r²SCAN gives tetragonal TaTiCrRu (space group No. 99) an atomic volume of 14.8 Å3/atom. GGA-PBEsol gives trigonal Ta$_2$CrRh$_9$ (space group No. 164) a mean density of states in a window of roughly ±0.4 eV centred on E$_F$ of 0.806 states/eV per atom, a spin polarization around the Fermi energy of 26.28 %, a modulus of rigidity (Hill average) of 167.9 GPa, a Young's modulus (Voigt–Reuss–Hill average) of 420.6 GPa, a single-crystal elastic constant C11 of 533.9 GPa and a single-crystal elastic constant C12 of 171.7 GPa. HSE predicts that tetragonal Sc$_7$GaN$_8$ (space group No. 123) (on the lattice of Sc7InN8) has a theoretical band gap of 1.08 eV. TM predicts that BaAu3Si (space group I4mm) has a mean density of states in a window of roughly ±0.2 eV centred on E$_F$ of 0.400 states/eV per atom. PET-MAD-S 1.6 (machine-learned potential) gives cubic Ca$_4$Po$_3$Te (space group No. 221) (+2.4% biaxial strain in the (001) plane) a ΔE vs. the undeformed cell of 10.40 meV/atom and an average in-plane stress (σ$_{xx}$ + σ$_{yy}$)/2 (tensile > 0) of 1.915 GPa. HSE gives rhombohedral Ca$_4$N$_2$ClI (space group No. 166) a minimum optical phonon frequency ω$_{min}$ at the Γ point (imaginary modes negative) of 61.93 cm⁻¹. r2SCAN+SOC gives L12 ZrAl3 (space group Pm-3m) (at 12 GPa) a mean density of states in a window of roughly ±0.2 eV centred on E$_F$ of 0.400 states/eV per atom and an average v$_F$ of 7.712 10⁵ m/s. rev-vdW-DF2 gives monoclinic Hf$_2$ZrS$_2$Se$_4$ (space group No. 12) (-2% biaxial strain in the (001) plane) a ΔE vs. the undeformed cell of 4.884 meV/atom and an average in-plane stress (σ$_{xx}$ + σ$_{yy}$)/2 (tensile > 0) of -1.689 GPa. optB88-vdW predicts that tetragonal TaTi$_3$Ge$_2$ (space group No. 107) has an E$_{form}$ of -0.46 eV/atom. HLE16 predicts that rhombohedral CaYAsS (space group No. 160) has a hole conductivity effective mass (directional harmonic mean) of 0.524 m_0. GGA-PBEsol predicts that tetragonal Ag$_2$MnPbTe$_4$ (space group No. 121) has a minimum optical phonon frequency ω$_{min}$ at the Γ point (imaginary modes negative) of 29.50 cm⁻¹. GGA-PBEsol gives CsRbAu2Te2Se4 (space group C2) an atomic volume of 31.0 Å3/atom. OFR2 predicts that cubic Ba$_2$SnBiO$_6$ (space group No. 225) has an atomic volume of 15.3 Å3/atom. rVV10 predicts that trigonal HfPbSe$_3$Te (space group No. 156) (+2.4% biaxial strain in the (0001) plane, other dimensions held) has a minimum optical phonon frequency ω$_{min}$ at the Γ point (imaginary modes negative) of 13.88 cm⁻¹. optPBE-vdW gives tetragonal RuIn$_3$ (space group No. 136) (+1% biaxial strain in the (110) plane) an atomic volume of 23.7 Å3/atom. MACE-MPA-0 (machine-learned potential) predicts that tetragonal Mo$_4$GaGe (space group No. 123) has an incompressibility of 222 GPa. B3PW91 predicts that trigonal In$_5$GaN$_6$ (space group No. 156) has a theoretical band gap of 1.19 eV. HSE03 predicts that tetragonal Y$_2$PdAg (space group No. 123) has an atomic volume of 22.9 Å3/atom. MACE-MPA-0 (machine-learned potential) predicts that cubic CdAl$_3$N (space group No. 221) (remark: without LO-TO splitting) has a maximum zone-center phonon frequency (no LO-TO splitting) of 660 cm⁻¹. SevenNet-0 (machine-learned potential) predicts that K2Ca2BiAs (space group P4mm) (remark: without LO-TO splitting) has a maximum zone-center phonon frequency (no LO-TO splitting) of 173 cm⁻¹. r²SCAN gives tetragonal Rh$_2$Cu (space group No. 139) (on the lattice of Au2Cu) an ab-plane electron-phonon resistivity at room temperature of 30.06 μΩ·cm, a c-axis ρ$_e$-ph at room temperature of 41.00 μΩ·cm, an EPC constant λ of 0.710 and a 300 K electron mean free path of 2.683 nm. GGA-PBEsol predicts that rhombohedral CsYSe$_2$ (space group No. 160) has an atomic volume of 31.2 Å3/atom. r2SCAN+D3(BJ) gives CsBeBrCl2 (space group Cc) (+2.4% uniaxial strain along [100]) a static dielectric constant κ of 5.2. rVV10 gives orthorhombic silicon monosulfide (space group No. 36) (+3% biaxial strain in the (010) plane, other dimensions held) a mean density of states in a window of roughly ±0.2 eV centred on E$_F$ of 0.032 states/eV per atom, a ΔE vs. the undeformed cell of 15.81 meV/atom and an average in-plane stress (σ$_{xx}$ + σ$_{yy}$)/2 (tensile > 0) of 3.527 GPa. In the lab, unstrained SiC (P63mc) shows a volume of 10.34 Å³/atom (diffraction). GGA-PBEsol predicts that 2H-SiC (space group P63mc) (+1.5% biaxial strain in the (11-20) plane) has an atomic volume of 10.7 Å3/atom. Experimentally, unstrained MoSi2 (I4/mmm) has a volume of 13.42 Å³/atom (diffraction). r²SCAN gives β-molybdenum disilicide (space group No. 180) (-2.4% biaxial strain in the (10-10) plane) an atomic volume of 12.8 Å3/atom. Stillinger-Weber (force field) gives rhombohedral Hg$_2$Cd$_3$S$_4$Se (space group No. 160) (+3% biaxial strain in the (0001) plane, other dimensions held) (remark: without LO-TO splitting) a maximum zone-center phonon frequency (no LO-TO splitting) of 355 cm⁻¹. SevenNet-l3i5 (machine-learned potential) predicts that tetragonal Ta$_3$W$_2$Mo (space group No. 123) has a single-crystal elastic constant C44 of 63.95 GPa, a Poisson's ratio (Hill) of 0.393, a polycrystalline longitudinal sound velocity of 4.480 km s⁻¹, a polycrystalline shear wave velocity of 1.879 km s⁻¹ and a Debye temperature from elastic constants of 246.0 K. N12-SX predicts that tetragonal ScRhIr$_2$ (space group No. 123) has an atomic volume of 15.0 Å3/atom. r²SCAN predicts that ZrMoTi2Si4 (space group Pm) has a mean density of states in a window of roughly ±0.2 eV centred on E$_F$ of 0.539 states/eV per atom. HSE predicts that AgGaSTe (space group Cc) has an atomic volume of 26.0 Å3/atom. PBE0 gives Al3In2As5 (space group Imm2) (remark: without LO-TO splitting) a maximum zone-center phonon frequency (no LO-TO splitting) of 360 cm⁻¹.